Task: estimate the r²SCAN+D3(BJ)-ATM result for Rb substituting for Ba (site 1 of 2) in Ba4GaTaO8 in Cmmm (25% Rb).
Answer: M_tot per cell 1 μB and max. atomic spin moment ms 0.508 μB

Task: estimate the HISS+SOC result for the (100) surface of ordered In0.2Ga0.8As in I-4m2, #119 (slab thickness = 8.1 Å).
Answer: computed Eg^dir 2.019 eV
Measurements on In0.2Ga0.8As (alloy, F-43m) find a band gap of 1.13 eV (film, 300 K, direct, epitaxial single crystal on (100) GaAs, n = 1e17 to 1e18 cm-3, electroreflectance).

Q: What does TM give for the (100) surface of AgAl3 in P4/nmm, #129 (slab thickness = 8.6 Å)?
A: The WF is 4.09 eV.

Task: estimate the HSE12 result for the (001) surface of NbNi4 in Imma (12.2 Å film).
Answer: computed E_gap 0.00 eV

Task: estimate the OFR2 result for LiNa2PSe4 in I-4, #82 (remark: doubtful: it includes the strain energy of another functional's geometry).
Answer: ΔHf -0.79 eV per atom

Task: estimate the DFT-PBEsol result for a lutetium dopant on an yttrium site (LuY) in Cu4Y in I4/mmm, #139 (doped with 25% lutetium).
Answer: near-Fermi-level density of states (DOS, window half-width ≈ 0.4 eV) 0.445 states/eV per atom

Task: estimate the DFT-r2SCAN result for VGa2 in Fddd.
Answer: near-Fermi-level density of states (DOS, window half-width ≈ 0.4 eV) 0.654 states/eV per atom

Q: What does mBEEF give for In3O2Ti9 in P-3m1, #164?
A: The near-Fermi-level density of states (DOS, window half-width ≈ 0.4 eV) is 0.997 states/eV per atom.

Task: estimate the DFT-r2SCAN result for CSi3 in P-4m2.
Answer: cell volume per atom 14.7 Å3/atom

Task: estimate the MACE-MPA-0 (machine-learned potential) result for the (11-20) surface of CoCu2Ni in R-3m, #166 (slab thickness = 3.7 Å).
Answer: surface energy per unit area 1.96 J m⁻²

Task: estimate the DFT-PBEsol result for an indium dopant on a zinc site (InZn) in OSrTeZn in P21, #4 (site fraction 1/8) (remark: doubtful: the moment doesn't fit the electron count, so bands are partly filled on this k-mesh).
Answer: computed largest energy gap near the Fermi level 0.951 eV and computed ε(lowest unoccupied) − ε(highest occupied) 0.000 eV

Q: What does MACE-MPA-0 (machine-learned potential) give for a neutral Ge vacancy (site 1 of 6) in SnGe11 in P-4m2 (24-atom cell, Ge-rich)?
A: The ΔEf is 2.03 eV.

Q: What does DFT-HSE06 give for Pt substituting for Pd (5-fold site) in La2Pd3TiGe4 in C222 (1 in 9)?
A: The substitutional energy is -0.39 eV.

Q: What does AM05 give for the (100) surface of KRbS4Sb2 in C2, #5 (slab thickness = 19.0 Å)?
A: The E_vac − E_CBM is 2.70 eV.

Task: estimate the r²SCAN+rVV10 result for the (110) surface of I3InSn in C2/m, #12 (slab thickness = 4.3 Å) (remark: doubtful: it includes the strain energy of another functional's geometry).
Answer: surface energy per unit area 0.16 J m⁻²

Task: estimate the DFT-PBEsol result for the (110) surface of Cr3VW2 in P4/mmm, #123 (slab thickness = 8.4 Å).
Answer: surface energy per unit area 3.46 J m⁻²

Task: estimate the DFT-HSE06 result for Sc2InF7 in Cmmm.
Answer: 50th-percentile optical transition energy 10.02 eV

Task: estimate the DFT-PBEsol result for the (11-20) surface of V3CrAl2C2 in P3m1 (7.2 Å film).
Answer: WF 3.95 eV

Q: What does vdW-DF3-opt1 give for an indium dopant on a silver site (InAg) (site 1 of 4) in Ag4AlCu3 in R3m, #160 (site fraction 1/16)?
A: The near-Fermi-level density of states (DOS, window half-width ≈ 0.4 eV) is 0.288 states/eV per atom.

Q: What does r²SCAN+rVV10 give for a silver dopant on a manganese site (AgMn) in Al12Mn in Im-3, #204 (site fraction 1/4) (remark: doubtful)?
A: The substitutional energy is 2.02 eV.

Q: What does DFT-HSE06 give for the (110) surface of NiRuY2 in P4/mmm, #123 (slab thickness = 9.5 Å) (remark: doubtful: it includes the strain energy of another functional's geometry)?
A: The surface energy per unit area is 1.56 J m⁻².

Task: estimate the PET-OMat-S (machine-learned potential) result for the (010) surface of Au3InMg2Y3 in Amm2, #38 (slab thickness = 19.5 Å).
Answer: surface energy per unit area 1.14 J m⁻²

Q: What does TM give for InSbSe3 in Cmc21, #36?
A: The computed Eg^dir is 1.139 eV.
In the lab, InSbSe3 (Pnma) shows a band gap of 0.92 eV (optical measurement).

Q: What does HSEsol give for calcium peroxide in Pna21, #33?
A: The computed E_gap is 5.77 eV.